First-principles data

According to SevenNet-0 (machine-learned potential), neutral interstitial As (As_i) in B1 ScAs (supercell of 32 atoms, under arsenic-rich conditions) has a formation energy of 1.84 eV.
At the r2SCAN+D4 level, a two-dimensional (2D) nanosheet of ordered Sb2Se1.5Te1.5 (No. 6) (1L) (remark: doubtful) shows an ionization energy of 4.98 eV.
At the rev-vdW-DF2 level, α-MoO3 shows a lattice constant a of 14.14 Å, a lattice constant b of 3.703 Å, a lattice constant c of 3.902 Å, a density of 4.680 g/cm³, a mean distance to the nearest neighbour of 1.770 Å and a mean spacing of the layers of 7.069 Å. In the lab, MoO3 (Pnma) shows a = 3.97, b = 13.86, c = 3.71 Å (orthorhombic alpha, Pbnm setting, X-ray diffraction, on the paper's own axes) and a density of 4.6 g/cm³ (orthorhombic).
According to DFT-PBEsol, B1 RbF (0 0 1) (thickness t = 11.2 Å) has an ionization energy of 5.74 eV.
At the DFT-PBEsol level, a neutral Al vacancy (site 1 of 3) in Al3B5N8 (Cm) (32-atom cell) (remark: doubtful: the moment doesn't fit the electron count, so bands are partly filled on this k-mesh) shows a net spin moment of the cell of 1.125 μB and a largest spin moment on one atom of 0.408 μB.
According to DFT-PBE, CoPtAl2 (No. 123) has a lattice constant a of 2.993 Å, a lattice constant c of 5.906 Å, a density of 9.667 g/cm³, a mean distance to the nearest neighbour of 2.546 Å and a shortest distance between two atoms of 2.509 Å.
According to DFT-PBEsol, rock-salt SnS has a lattice constant a of 5.738 Å, a density of 5.301 g/cm³, a mean distance to the nearest neighbour of 2.869 Å and a mean distance from S to its 6 nearest neighbours of 2.869 Å. Experimentally, SnS (Fm-3m) has a = 5.8 Å (diffraction). Experimentally, SnS (orthorhombic, Pnma) has a density of 5.22 g/cm³ (298 K).
At the DFT (r2SCAN) level, MgZnCdHgSe4 (No. 6) shows a volume of 26.7 Å³ per atom.
According to LDA+U, MgZnO2 (P3m1) has a theoretical widest gap near the Fermi level of 1.889 eV and a theoretical gap between filled and empty levels of 1.889 eV. As measured, Mg0.5Zn0.5O (alloy) has a band gap of 4.5 eV (film).
At the hybrid DFT (HSE06) level, ordered Sn0.25Si0.75O2 (No. 3) shows a theoretical band gap of 5.67 eV.
At the HSE06@PBE level, anosovite-type Ta3N5 (0 0 1) (thickness t = 5.1 Å) shows a theoretical smallest direct gap of 1.892 eV.
According to DFT-PBEsol, a neutral O vacancy (V_O) in delafossite CuRhO2 (No. 166) (referenced to the elemental phases, 28 atoms per supercell, biaxial ε∥ = +3% in (0001)) has a formation energy of 2.97 eV.
According to DFT (LDA), Br on the Te site (Br_Te) (site 1 of 3) in ordered MoSe0.5Te1.5 (No. 156) (sublattice concentration 1/12) (remark: doubtful: it includes the strain energy of another functional's geometry) has a substitution energy of 0.23 eV.
According to PET-OMat-S+D3(BJ) (machine-learned potential), a neutral Bi vacancy in SnBi2Sb2Te7 (P-3m1) (36-atom cell, from the pure elements) has a formation energy of 1.44 eV.
According to hybrid DFT (HSE06), Zr3Si3N8 (No. 146) has a theoretical widest gap near the Fermi level of 3.684 eV and a theoretical gap between filled and empty levels of 3.684 eV.
At the hybrid DFT (HSE06) level, ZrO2 (1 0 0) (No. 29) (thickness t = 8.0 Å) (remark: doubtful: the cells may differ in a second way, such as a distortion that only some of them made, so their differences needn't come from the stated change) shows a theoretical band gap of 5.22 eV. In the lab, ZrO2 (phase not stated) shows a band gap of 5.8 eV (gate oxide).